DFT results

ScSeF (Pmmn) by rev-vdW-DF2 -> volume 20.5 Å³/atom
intermetallic Mn2Fe3Co2Pt (C2/m) by PET-OMat-S (machine-learned potential) -> volume 12.6 Å³/atom
intermetallic TiNi3 (Pmmn), external pressure of 10 GPa by MEAM (force field) -> volume 11.4 Å³/atom [measured: TiNi3 (P63/mmc) at ambient pressure: volume = 11.67 Å³/atom (diffraction)]
double perovskite Ba2NiMoO6 (Fm-3m) by PBEsol -> volume 12.8 Å³/atom [measured: volume = 13.03 Å³/atom (diffraction)]
Ba2WO5 (barium tungsten oxide) (Pnma) by r2SCAN -> volume 15.4 Å³/atom
BAl3N3Sb (P3m1) by r2SCAN+rVV10 -> volume 13.4 Å³/atom
SrCaY4O8 (strontium calcium yttrium oxide) (F-43m) by MACE-MPA-0 (machine-learned potential) -> volume 16.7 Å³/atom
B2Al5As4Bi3 (R3m), external pressure of 1 GPa by PBEsol -> volume 23.2 Å³/atom
Ti2V2CN3 (Cmmm) by PBEsol -> volume 9.0 Å³/atom
orthorhombic barium silicide (Pnma), biaxial ε∥ = -1.5%, (010) plane by PET-OMAD-S+D3(BJ) (machine-learned potential) -> volume 25.7 Å³/atom [measured: unstrained BaSi2 (Pnma): volume = 29.03 Å³/atom (diffraction)]
Al3Ni4 (I4/mmm) by PBEsol -> volume 11.9 Å³/atom
intermetallic Ta3Ti3In2 (I4mm) by SOGGA -> volume 17.8 Å³/atom
δ-Al3Ni2 by r2SCAN -> volume 13.5 Å³/atom
C10H10Fe (P21/c), at 1 GPa by PET-OMAD-S+D3(BJ) (machine-learned potential) -> volume 7.9 Å³/atom
TaNb2PO10 (Cm), external pressure of 8 GPa by PET-OMat-S+D3(BJ) (machine-learned potential) -> volume 11.5 Å³/atom
intermetallic HfNi4Li (F-43m) by AM05 -> volume 12.3 Å³/atom
FeCo4Pd2Pt3 (Pmm2), at 15 GPa by PBEsol -> volume 12.2 Å³/atom
Pb2Sn6Se7S (Cm), biaxial ε∥ = -1%, (010) plane by r2SCAN+rVV10 -> volume 26.6 Å³/atom
C11b Cr2Al (I4/mmm), -1% uniaxial strain along [100] by PET-MAD-S 1.6 (machine-learned potential) -> volume 12.3 Å³/atom
intermetallic MnPtCoSn (F-43m) by SOGGA11 -> volume 15.8 Å³/atom
Al4BN4Sb (R3m), at 1 GPa by PET-OMAD-S (machine-learned potential) -> volume 12.0 Å³/atom
Hg3Zn4Te7 (mercury zinc telluride) (R3m) by PBEsol -> volume 30.7 Å³/atom
intermetallic Ta3W2Mo (Cmmm) by PET-OMat-S (machine-learned potential) -> volume 17.0 Å³/atom
TaNb3Pd2Si4 (Cm) by r2SCAN -> volume 15.2 Å³/atom
BaIrAlO6 (barium iridium aluminum oxide) (P-31m) by r2SCAN -> volume 14.3 Å³/atom
RuPt4NiSi4 (ruthenium platinum nickel silicide) (Amm2) by r2SCAN+SOC -> volume 14.3 Å³/atom
1T-vanadium(IV) telluride (P-3m1), in the ferromagnetic phase by r2SCAN+D3(BJ) -> volume 25.5 Å³/atom [measured: VTe2 (C2/m): volume = 24.47 Å³/atom (diffraction)]
TaSe5 (tantalum selenide) (Cmcm), external pressure of 1.5 GPa by r2SCAN+D3(BJ) -> volume 23.6 Å³/atom
Mg2Cu4SiGeS6Se2 (Cm), external pressure of 10 GPa by SevenNet-0 (machine-learned potential) -> volume 18.0 Å³/atom
Ba3Mg6Pt3Ag2Au (Fmm2), -3% biaxial strain in the (010) plane by PBEsol -> volume 23.0 Å³/atom
Rb2AlF6 (rubidium aluminum fluoride) (P-3m1), external pressure of 15 GPa by BEEF-vdW -> volume 12.8 Å³/atom
intermetallic Co3Pt2 (P-3m1) by PBEsol -> volume 12.6 Å³/atom